crystal; space group; case; experiment; functional; remark; result
titanium dioxide (001); Pnma, no. 62; 4.5 Å slab; TiO2 (phase not stated): electron affinity = 4.2 eV (approximate, solar cell photoanode); DFT-PBEsol; -; electron affinity 4.2 eV
ZnGeFe4O8; F-43m, no. 216; -; -; PW91; doubtful: it includes the strain energy of another functional's geometry; energy of mixing from GeFe2O4 and ZnFe2O4 in the Fd-3m structure -33.45 meV/atom
aluminum nitride (11-20); -; 7.8 Å slab; -; DFT-PBE; -; surface energy 2.2 J/m²
WMoIrCo2Cu3; Pm, no. 6; -; -; DFT-PBEsol; -; "density of states within about 0.4 eV of the Fermi level 0.881 states/eV per atom; energy of mixing from WMoIrCo5 and WMoIrCu5 in the Amm2 structure 45.13 meV/atom"
vanadium dioxide(B); -; (100) face, 5.7 Å slab; -; DFT-r2SCAN; -; ionization energy 5.6 eV
Ba2MnSnO6; P-3m1; -; -; DFT-HSE06; -; magnetic moment 0.3 μB per atom
NaTl-type LiZn; -; -; -; DFT (LDA); -; "density of states within about 0.2 eV of the Fermi level 0.306 states/eV per atom; mean Fermi velocity 10.05 10⁵ m/s"
CdTiCl6; -; Nb substituting for Ti in a sheet, 1 in 4; -; DFT-PBEsol; -; ionization energy 5.7 eV
tantalum carbide; -; film with its surfaces parallel to the (001) planes, thickness: approx. 11 Å; -; BLYP; -; calculated band gap 0.0 eV
titanium orthosilicate (100); Cmmm, no. 65; 9.4 Å slab; -; DFT (LDA); -; surface energy 1.2 J/m²
In3Se2S; Cm; sheet, 2 layers; -; HSE06@PBE; -; ionization energy 6.2 eV
Ba2CuO3; Immm; (001) surface, 6.5 Å film; -; MACE-MPA-0 (machine-learned potential); -; surface energy 0.4 J/m²
In2Ga2PAs3; R3m, no. 160; substitutional germanium impurity at the arsenic site (next to 1 Ga and 3 In), doped with 8.33% germanium; -; DFT-PBEsol; doubtful: the moment doesn't fit the electron count, so bands are partly filled on this k-mesh; "net spin moment of the cell 0.633 μB; largest spin moment on one atom 0.112 μB"
PdAuSn8 (010); C222, no. 21; 5.8 Å slab; -; revPBE; doubtful: it includes the strain energy of another functional's geometry; surface energy 0.3 J/m²
C14 HfAl2; P63/mmc; Ti substituting for Hf, 1 in 12; -; DFT-PBEsol; -; density of states within about 0.4 eV of the Fermi level 0.371 states/eV per atom
InGaSSe; R3m, no. 160; -; -; PET-MAD-S 1.6+D3(BJ) (machine-learned potential); -; volume 25 Å³ per atom
MnFeSSe; Pmm2, no. 25; two-dimensional crystal, layer count 1; -; rVV10; doubtful; cleavage energy 0.5 J/m²
monoclinic hafnium oxide (001); P21/c, no. 14; 5.2 Å slab; -; DFT-PBE; doubtful: it includes the strain energy of another functional's geometry; surface energy 1.3 J/m²
ZrTiCSe; R3m, no. 160; neutral zirconium self-interstitial, supercell of 28 atoms; -; DFT-PBEsol; -; largest shift of a host atom 0.761 Å
scrutinyite-type tin dioxide; -; -; SnO2 (P42/mnm): volume = 11.92 Å³/atom (diffraction); MACE-MPA-0+D3(BJ) (machine-learned potential); -; volume 12 Å³ per atom
2H-SiC; P63mc; (10-10) surface, 13.4 Å film, hydrogen-capped; bulk SiC (2H, P63mc): band gap = 3.3 eV (indirect); DFT-PBE; -; calculated band gap 2.6 eV
CSi5; P3m1; neutral Si vacancy (site 2 of 5), 24-atom cell, Si-rich; -; rev-vdW-DF2; -; formation energy 2.4 eV
manganese aluminate spinel; -; neutral aluminum-site vacancy, 28-atom simulation cell, with respect to the elemental phases; -; DFT-r2SCAN; doubtful; formation energy 8.2 eV
Na3Cl2Br; P-6m2, no. 187; -; -; PBEsol+D3; -; bulk modulus 25 GPa